Calculated properties

Task: estimate the GGA-PBEsol result for SrCa2Te3 [P-3m1].
Answer: formation energy per atom -1.7 eV/atom

Task: estimate the HISS result for NaCl-type GaTe ([001], [110] shear strain component = +4.5%) (remark: without LO-TO splitting).
Answer: maximum zone-center phonon frequency (no LO-TO splitting) 70 cm^-1
When unstrained GaTe (monoclinic, C2/m) is measured, the highest zone-centre phonon is 283.8 cm⁻¹ (angle-resolved polarized Raman).

Q: What does r2SCAN meta-GGA give for CuTaTiV [Ama2]?
A: The mean Ta–neighbor distance (14 nearest neighbors) is 2.857 Å.

Task: estimate the PET-OMat-S (machine-learned potential) result for As2Na2Th [P-3m1].
Answer: bulk modulus B0 42 GPa

Task: estimate the r2SCAN meta-GGA result for MgPb2Sn2Te5 [R3m].
Answer: average volume per atom 32 A^3/atom

Q: What does PET-MAD-S 1.6+D3(BJ) (machine-learned potential) give for CaCl6Li2Mg [R3]?
A: The Voigt–Reuss–Hill shear modulus is 18.06 GPa, the VRH Young's modulus is 46.27 GPa, the elastic stiffness coefficient c11 is 58.21 GPa, the elastic stiffness coefficient c12 is 23.02 GPa, the elastic stiffness coefficient c13 is 23.42 GPa and the elastic stiffness coefficient c33 is 61.08 GPa.

Task: estimate the RS-DDH result for AgBeNaSe4Si [I-4] (-1.6% [110] uniaxial strain).
Answer: calculated energy band gap 2.8 eV

Q: What does GAM give for As2F2O6Ti [P-3m1] (remark: doubtful)?
A: The average electron effective mass is 1.05 m_e.

Q: What does rMS-RPBEl give for CdSn4Te5 [I4/mmm]?
A: The DOS within ~0.2 eV of EF is 0.129 states/eV per atom.

Task: estimate the GGA-PBEsol result for LiRbS2Zn [C2/c] (remark: without LO-TO splitting).
Answer: maximum zone-center phonon frequency (no LO-TO splitting) 373 cm^-1

Task: estimate the MACE-MPA-0 (machine-learned potential) result for Cu3GaS4 [I-42m].
Answer: average volume per atom 19 A^3/atom

Q: What does AM05 give for BrILa2O2 [P4mm] (remark: doubtful: it relaxed to a cell whose proportions differ from the given one's by over 8%)?
A: The calculated energy band gap is 3.4 eV.

Task: estimate the GGA-PBEsol result for MoRuSi [I4mm].
Answer: bulk resistivity at room temperature 33 uOhm cm

Q: What does PBEsol+SOC give for Pb2CrSbO6 [C2/m]?
A: The magnetic moment is 0.3 μB per atom.

Q: What does LAK give for AgMg2GaSe4 [I-42m] (remark: doubtful: it includes the strain energy of another functional's geometry)?
A: The formation energy per atom is -1.0 eV/atom.

Q: What does LAK give for La3MoO6 [R-3] (remark: not the ground state; doubtful: it includes the strain energy of another functional's geometry)?
A: The formation energy per atom is -3.3 eV/atom.